Calculated properties

formula; space group; experiment; method; result
Ag2Sb2Se3S3; #8; -; r2SCAN; "density 5.551 g/cm³; mean distance to the nearest neighbour 2.473 Å; lattice constant a 13.98 Å; lattice constant b 3.956 Å; lattice constant c 8.569 Å; β of the conventional cell 90.06 °"
CuAl3; #223; -; r2SCAN; "density 4.045 g/cm³; mean distance to the nearest neighbour 2.529 Å; lattice constant a 4.913 Å; mean distance from the Cu site to its 12 nearest neighbours 2.747 Å"
delta-gallia; -; "Ga2O3 (Ia-3): a = 9.255 Å (film, X-ray diffraction); Ga2O3 (α, R-3c): density = 6.44 g/cm³ (X-ray density)"; HSE06; "density 6.271 g/cm³; mean distance to the nearest neighbour 1.938 Å; lattice constant a 9.260 Å; mean distance from the Ga site to its 6 nearest neighbours 1.996 Å"
InGa3P3Bi; #160; -; r2SCAN; "density 5.340 g/cm³; mean distance to the nearest neighbour 2.436 Å; lattice constant a 4.086 Å; lattice constant c 40.38 Å; mean distance from the Bi site to its 4 nearest neighbours 2.650 Å"
LuZnGa2; #123; -; r2SCAN; "density 8.954 g/cm³; mean distance to the nearest neighbour 2.913 Å; lattice constant a 4.151 Å; lattice constant c 4.088 Å; mean distance from the Lu site to its 12 nearest neighbours 2.920 Å"
WMnRuAl; #216; -; r2SCAN; "density 11.41 g/cm³; mean distance to the nearest neighbour 2.588 Å; lattice constant a 5.978 Å; mean distance from the Ru site to its 8 nearest neighbours 2.588 Å"
Ga4TeSeS2; #8; -; HSE06+D3; "density 4.493 g/cm³; mean distance to the nearest neighbour 2.395 Å; lattice constant a 16.70 Å; lattice constant b 3.770 Å; lattice constant c 6.487 Å; β of the conventional cell 95.82 °"
CuAu2SbSe4; I-4; -; r2SCAN; "density 7.315 g/cm³; mean distance to the nearest neighbour 2.470 Å; lattice constant a 5.938 Å; lattice constant c 11.53 Å; mean distance from Cu to its 4 nearest neighbours 2.391 Å; mean distance from Au to its 4 nearest neighbours 2.593 Å"
Al2CS; #122; -; r2SCAN; "density 2.682 g/cm³; mean distance to the nearest neighbour 2.059 Å; lattice constant a 5.009 Å; lattice constant c 9.676 Å; mean distance from the S site to its 4 nearest neighbours 2.378 Å"
MgTi2Ta; Cmmm; -; r2SCAN; "density 6.736 g/cm³; mean distance to the nearest neighbour 2.792 Å; lattice constant a 3.484 Å; lattice constant b 4.528 Å; lattice constant c 9.405 Å; mean distance from the Ti site to its 12 nearest neighbours 3.018 Å"
W2Nb4C5Si; P3m1; -; r2SCAN; "density 9.610 g/cm³; mean distance to the nearest neighbour 2.248 Å; lattice constant a 3.002 Å; lattice constant c 18.32 Å; mean distance from the Nb site to its first shell of neighbours 2.271 Å"
LaNi2SbC; Cmcm; -; r2SCAN; "density 7.633 g/cm³; mean distance to the nearest neighbour 2.134 Å; lattice constant a 4.104 Å; lattice constant b 12.02 Å; lattice constant c 6.884 Å; mean distance from the Sb site to its 6 nearest neighbours 2.641 Å"
AuB; P-3m1; -; r2SCAN; "density 13.30 g/cm³; mean distance to the nearest neighbour 1.996 Å; lattice constant a 2.975 Å; lattice constant c 6.768 Å; mean distance from the Au site to its 4 nearest neighbours 2.652 Å"
LuZrRu2; #225; -; PBEsol; "density 11.27 g/cm³; mean distance to the nearest neighbour 2.820 Å; lattice constant a 6.511 Å; mean distance from Lu to its 8 nearest neighbours 2.820 Å; mean distance from Zr to its 8 nearest neighbours 2.820 Å"
hafnium monosilicide; #225; HfSi (FeB type, Pnma): density = 10.27 g/cm³; r2SCAN; "density 8.987 g/cm³; mean distance to the nearest neighbour 2.672 Å; lattice constant a 5.345 Å; mean distance from the Si site to its 6 nearest neighbours 2.672 Å"
SrCuTeF; #129; a = 4.247, c = 9.2 Å (diffraction cell quoted from ICSD entry 183708); r2SCAN; "density 5.962 g/cm³; mean distance to the nearest neighbour 2.585 Å; lattice constant a 4.246 Å; lattice constant c 9.201 Å; mean distance from the Te site to its 4 nearest neighbours 2.658 Å"
Rh4AlGaSi4; #12; -; r2SCAN; "density 7.123 g/cm³; mean distance to the nearest neighbour 2.396 Å; lattice constant a 12.15 Å; lattice constant b 4.120 Å; lattice constant c 7.138 Å; β of the conventional cell 125.9 °"
Ba3Sr2CaSi2Cl4; #5; -; r2SCAN; "density 3.432 g/cm³; mean distance to the nearest neighbour 3.066 Å; lattice constant a 7.826 Å; lattice constant b 13.61 Å; lattice constant c 7.808 Å; β of the conventional cell 106.1 °"
V6N; #162; -; r2SCAN; "density 6.127 g/cm³; mean distance to the nearest neighbour 1.967 Å; lattice constant a 4.654 Å; lattice constant c 4.619 Å; mean distance from the V site to its first shell of neighbours 1.967 Å"
BaAs2B2O7; #155; -; r2SCAN; "density 4.538 g/cm³; mean distance to the nearest neighbour 1.631 Å; lattice constant a 4.933 Å; lattice constant c 21.91 Å; mean distance from the As site to its 3 nearest neighbours 1.779 Å"
AuPd2In3; #123; -; r2SCAN; "density 11.42 g/cm³; mean distance to the nearest neighbour 2.858 Å; lattice constant a 3.324 Å; lattice constant c 9.928 Å; mean distance from the Au site to its 8 nearest neighbours 2.941 Å"
BaCu2VS4; #23; -; r2SCAN; "density 4.044 g/cm³; mean distance to the nearest neighbour 2.316 Å; lattice constant a 6.067 Å; lattice constant b 7.367 Å; lattice constant c 8.151 Å; mean distance from Cu to its 5 nearest neighbours 2.617 Å"
CrPd2Ni3P3; Amm2; -; r2SCAN; "density 8.099 g/cm³; mean distance to the nearest neighbour 2.293 Å; lattice constant a 3.575 Å; lattice constant b 10.15 Å; lattice constant c 6.031 Å; mean distance from Pd to its 11 nearest neighbours 2.643 Å"
In6P5As; #115; -; r2SCAN; "density 4.853 g/cm³; mean distance to the nearest neighbour 2.567 Å; lattice constant a 4.202 Å; lattice constant c 17.80 Å; mean distance from the In site to its 4 nearest neighbours 2.572 Å"